First-principles data

According to r2SCAN meta-GGA, orthorhombic Ca-Ag-Zn compound Ca₂AgZn₂ in Immm has a cell volume per atom of 23.0 A^3/atom.

At the r2SCAN+D4 level, orthorhombic Sr₂Ag₂AsPO₈ in Amm2 shows a cell volume per atom of 14.5 A^3/atom.

According to PET-MAD-S 1.6 (machine-learned potential), tetragonal Y-Mo compound YMo₅ in P4/mmm has a cell volume per atom of 17.5 A^3/atom.

At the DFT (PBEsol) level, orthorhombic hafnium aluminum silicide (Hf₂AlSi₂) in Immm ((010) plane strained biaxially by -1.6%) shows a cell volume per atom of 16.2 A^3/atom.

According to GFN1-xTB (tight binding), triclinic Cu₂HgCl₃I in P1 has a cell volume per atom of 27.4 A^3/atom.

According to DFT (PBEsol), trigonal Zn₅S₄Te in P3m1 (-3% [1-100] uniaxial strain) has a cell volume per atom of 20.6 A^3/atom.

According to rMS-RPBEl, trigonal MgTlSbCl₆ in P312 has a cell volume per atom of 33.6 A^3/atom.

At the PET-OMAD-S (machine-learned potential) level, tetragonal MgHgSi₂P₄ in I-4 shows a cell volume per atom of 20.8 A^3/atom.

Experiment gives unstrained SiC (P3m1) a volume of 10.33 Å³/atom (diffraction). According to PET-OMat-S (machine-learned potential), 33R-SiC in R3m (-0.5% biaxial strain in the (11-20) plane) has a cell volume per atom of 10.4 A^3/atom.

According to HSE06 hybrid DFT, AlNbO4 in Pnc2 (+0.8% uniaxial strain along [100]) has a cell volume per atom of 10.1 A^3/atom.

At the r2SCAN0 level, monoclinic In₃GaP₂As₂ in Cm shows a cell volume per atom of 25.2 A^3/atom.

When KZnAs (P63/mmc) is measured, the volume is 26.43 Å³/atom (diffraction). According to N12, KZnAs in P4/nmm has a cell volume per atom of 23.9 A^3/atom.

According to DFT-LDA, monoclinic PdSiS₃ in C2/m (-0.75% [010] uniaxial strain) has a cell volume per atom of 19.3 A^3/atom.

At the N12 level, orthorhombic Pd-Ag compound Pd₃Ag in Cmmm shows a cell volume per atom of 15.3 A^3/atom.

According to SevenNet-l3i5 (machine-learned potential), orthorhombic scandium gallium aluminum nitride (ScGa₂AlN₄) in Pmm2 (+3% [100] uniaxial strain) has a cell volume per atom of 12.3 A^3/atom.

According to PET-OMAD-S (machine-learned potential), Co2PtNiAlSi in I212121 (-1% biaxial strain in the (100) plane) has a cell volume per atom of 13.1 A^3/atom.

According to DFT (PBEsol), tetragonal Ni-Pd-Sn compound Ni₂PdSn in P4/mmm has a cell volume per atom of 13.6 A^3/atom.

According to PET-OMat-S (machine-learned potential), tetragonal Sr-Ca-La-Rh compound SrCa₂LaRh in P4/mmm has a cell volume per atom of 37.1 A^3/atom.

At the DFT (PBEsol) level, rhombohedral KYSTe in R3m shows a cell volume per atom of 29.3 A^3/atom.

According to DFT (PBEsol), CuAuTe2 in P3m1 has a cell volume per atom of 26.4 A^3/atom.

At the PET-MAD-S 1.6 (machine-learned potential) level, In4PBiSb2 in Amm2 shows a cell volume per atom of 33.3 A^3/atom.

At the MACE-MPA-0 (machine-learned potential) level, monoclinic scandium indium sulfide (Sc₂InS) in C2/m shows a cell volume per atom of 21.1 A^3/atom.

According to DFT (PBEsol), Hf3ZrCN3 in Pmmm has a cell volume per atom of 11.7 A^3/atom.

At the r2SCAN meta-GGA level, TiSiC2 in P-4m2 shows a cell volume per atom of 11.7 A^3/atom.